Calculated properties

At the PBE+D3(BJ) level, AgI-IV (+3% (001) biaxial strain, out-of-plane dimension fixed) (remark: without LO-TO splitting) shows a top optical phonon of 114 cm-1. Experiment gives AgI (P63mc) a highest zone-centre phonon of 112 cm⁻¹ (nanostructure, Raman scattering).
According to MACE-MPA-0 (machine-learned potential), wurtzite AlN (using the WN cell parameters) (remark: without LO-TO splitting) has a top optical phonon of 960 cm-1. When AlN (F-43m) is measured, the highest zone-centre phonon is 646 cm⁻¹ (film, infrared spectroscopic ellipsometry).
At the SevenNet-l3i5 (machine-learned potential) level, Ga4P2AsSb (Pmm2) (remark: without LO-TO splitting) shows a top optical phonon of 326 cm-1.
At the SevenNet-0 (machine-learned potential) level, tetragonal Sr2Zn3As2O2 (I4/mmm, tetragonal) (remark: without LO-TO splitting) shows a top optical phonon of 431 cm-1.